{"formula": "triclinic GeInO7SiY", "sg": "P1", "case": "+2% isotropic strain within the (001) plane", "xc": "PBEsol", "remark": "doubtful", "hole mass (harmonic mean over directions) [m_e]": 2.285}
{"formula": "Na3Sb", "sg": "Pmm2", "case": "+2.4% uniaxial strain along [010]", "xc": "r2SCAN", "volume [Å³ per atom]": 29, "experiment": "unstrained Na3Sb (P63/mmc): volume 29.48 Å³/atom (diffraction)"}
{"formula": "hexagonal AlBa3O7P", "sg": "P6_3mc", "xc": "PBE", "hole mass (harmonic mean over directions) [m_e]": 1.390}
{"formula": "alpha-Zr", "sg": "P63/mmc", "xc": "PBEsol", "density of states within about 0.2 eV of the Fermi level [states/eV per atom]": 1.010, "mean Fermi velocity [10⁵ m/s]": 3.394, "Drude plasma energy (mean over directions) [eV]": 4.158, "Drude plasma energy (in the basal plane) [eV]": 3.977, "Drude plasma energy (along c) [eV]": 4.499, "resistivity times mean free path, ρλ (mean over directions) [10⁻¹⁶ Ω m²]": 12.42}
{"formula": "orthorhombic lead zirconate", "sg": "Pnma", "xc": "MACE-MPA-0 (machine-learned potential)", "remark": "doubtful", "volume [Å³ per atom]": 15, "experiment": "PbZrO3 (Pbam): volume 14.27 Å³/atom (100 K, diffraction)"}
{"formula": "AlBNAs", "sg": "P3m1", "xc": "LDA", "density of states within about 0.2 eV of the Fermi level [states/eV per atom]": 0.147}
{"formula": "β-brass (CuZn)", "sg": "Pm-3m", "xc": "RPBE", "elastic constant C44 [GPa]": 76.55, "Poisson's ratio (Hill average)": 0.363, "experiment": "C44 82.4 GPa (single crystal), Poisson's ratio 0.356 (298 K, adiabatic, Hill average of single-crystal elastic constants, ultrasonic)"}
{"formula": "orthorhombic CoPd", "sg": "Cmmm", "case": "-2% strain applied along the [001] axis", "xc": "PBEsol", "density of states within about 0.2 eV of the Fermi level [states/eV per atom]": 0.993, "spin polarisation near the Fermi level [%]": -72.91, "largest spin moment on one atom [μB]": 1.879, "energy relative to the unstrained cell [meV/atom]": 2.171, "uniaxial stress, positive in tension [GPa]": -2.602, "experiment": "unstrained CoPd (phase not stated): ordered moment 1.97 μB (for Co, neutron diffraction)"}
{"formula": "ZrVW", "sg": "Imma", "case": "-0.5% biaxial strain in the (001) plane", "xc": "PBE", "lattice constant a [Å]": 5.276, "lattice constant b [Å]": 5.298, "lattice constant c [Å]": 7.529, "density [g/cm³]": 10.29, "mean distance to the nearest neighbour [Å]": 2.795, "shortest distance from V to its first shell of neighbours [Å]": 2.649}
{"formula": "TiHf2NbO8", "sg": "P2", "case": "+1.5% uniaxial strain along [010]", "xc": "r2SCAN", "largest spin moment on one atom [μB]": 0.520}
{"formula": "tetragonal AlLiO6Sn2", "sg": "P4/mmm", "xc": "rigid-ion Morse (force field)", "remark": "without LO-TO splitting", "highest zone-center phonon frequency [cm⁻¹]": 875}
{"formula": "tetragonal HfO8SiZr2", "sg": "P-42m", "case": "at 7.5 GPa", "xc": "PBE", "volume [Å³ per atom]": 10}
{"formula": "La2Au4AgAl", "sg": "R-3m", "xc": "PBE", "density [g/cm³]": 10.92, "mean distance to the nearest neighbour [Å]": 2.862, "lattice constant a [Å]": 5.167, "lattice constant c [Å]": 23.70, "mean distance from the Al site to its 14 nearest neighbours [Å]": 3.278}
{"formula": "Ga4SbAs3", "sg": "P3m1", "xc": "PBE0", "theoretical band gap [eV]": 1.0, "experiment": "GaAs0.75Sb0.25 (alloy, F-43m): band gap 1.08 eV (film, 300 K, photoemission)"}
{"formula": "trigonal AlBN2", "sg": "P3m1", "case": "-4.5% biaxial (0001) strain at constant perpendicular cell length", "xc": "HSE06", "theoretical smallest direct gap [eV]": 6.483}
{"formula": "Mg4ZnO5", "sg": "Immm", "xc": "SevenNet-l3i5+D3(BJ) (machine-learned potential)", "volume [Å³ per atom]": 9}